DFT results

According to r2SCAN+rVV10, orthorhombic perovskite lanthanum indate has a computed energy band gap of 3.53 eV.
According to r2SCAN+U, with HSE06's ε∞, MnSc2O4 (Fd-3m) has a total (electronic + ionic) dielectric constant of 14.7.
At the the study of adsorption in HSE06 (starting from r2SCAN's structures) level, the (001) surface of V2SiO5 (I41/amd) shows an OH adsorption energy (HSE06) of -1.07 eV.
According to r2SCAN, CaPbTe2 (R-3m) has an electron DOS mass of 0.40 mₑ, a hole density-of-states effective mass of 0.29 mₑ, a r2SCAN-calculated average mh* of 0.32 mₑ, a smallest splitting between the lowest and next conduction bands near the conduction band minimum of 0.23 eV, a smallest principal value of the conduction-band effective mass tensor of 0.24 mₑ and a maximum directional electron effective mass of 1.04 mₑ.
At the HSE06 level, mercury(II) molybdate (I4_1/a) shows a cell volume per atom of 13.1 Å^3/atom. In the lab, HgMoO4 (C2/c) shows a volume of 13.58 Å³/atom (diffraction).
According to r2SCAN+rVV10, Te3Se (C2/m) has a shear modulus G of 9 GPa and an elastic modulus of 25 GPa.
According to r2SCAN, pyrochlore erbium hafnate has a cell volume per atom of 12.7 Å^3/atom.
According to r2SCAN, a (331) slab of C15 Cu2Mg has a surface energy of 1.46 J m⁻².
At the HSE06, as a correction to r2SCAN+rVV10 level, a (100) slab of Ba4In6O13 (Iba2) shows an E_vac − E_VBM (HSE06) of 5.95 eV and a hybrid-functional (HSE06) electron affinity at the most stable facet of 4.32 eV.
According to r2SCAN, BaP2Zn2 (I4/mmm) has a Wulff shape elongation of 1, a degree of flatness of the equilibrium particle shape of 1.308, a weighted surface energy of the Wulff shape of 0.55 J m⁻², an E_form (5 nm NP) of -0.720 eV/atom and a sphericity (Wulff construction) of 0.87.
According to HSE06, langasite-type Ba3O14P2TeZn3 has a heat of formation of -2.31 eV/atom.
According to r2SCAN+rVV10, Zn2GeSe4 (I-4) has a ρ_calc of 5.26 g/cm^3, an E_hull (compound itself excluded from the hull) of 7 meV atom⁻¹ and a cohesive energy (E_coh) of 3.20 eV/atom.
According to r2SCAN, BiCaRh (Pnma) (NSP calculation) has a cell volume per atom of 23.2 Å^3/atom.
According to r2SCAN, CuGe3Ni12 (P4/mmm) has a mean formation energy of a set of vacancies of 1.14 eV.
According to r2SCAN, a neutral N vacancy in Ca3AuN (Pm-3m) has a M_tot(with vacancy) − M_tot(pristine) of 0.00 Bohr magnetons.
At the r2SCAN level, Cu3GaIn2Se6 (C2) shows a minimum site-exchange energy of two unlike atoms of -0.02 eV.
At the HSE06 level, Ba3Sn2 (R-3) (remark: the magnetic order is undecided) shows a magnetization M of 0.05 Bohr magnetons per atom.
According to r2SCAN, a (103) slab of alpha-Si4Zr5 has a surface energy of 2.08 J m⁻².
At the r2SCAN+U+rVV10 level, AgI3V (R-3) shows a shear modulus G of 10 GPa and an elastic modulus of 27 GPa.
According to r2SCAN+rVV10, alpha-BiLi has a ρ_calc of 7.63 g/cm^3, an E_hull (compound itself excluded from the hull) of 11 meV atom⁻¹, a cohesive energy (E_coh) of 2.49 eV/atom and a DOS(EF) of 0.31 per eV per atom. Experimentally, it has a density of 7.43 g/cm³ (tetragonal, X-ray).
At the r2SCAN+rVV10 level, the (101) surface of Ag2CdSiTe4 (I-42m) shows a surface energy of 0.42 J m⁻².
According to r2SCAN, Ni in dilute solid solution in N3Ti4Zn (P6_3/mmc) has a nickel heat of solution of 0.52 eV, an enthalpy of solution of Ni at saturation of 1.46 eV and a volume change per Ni solute atom of -4.0 Å^3.
According to r2SCAN+rVV10, Na4P2Se6 (Cmce) has a cell volume per atom of 25.5 Å^3/atom.
According to r2SCAN, a (11-23) slab of Ca2CuPd3 (R-3m) has a work function of 3.40 eV.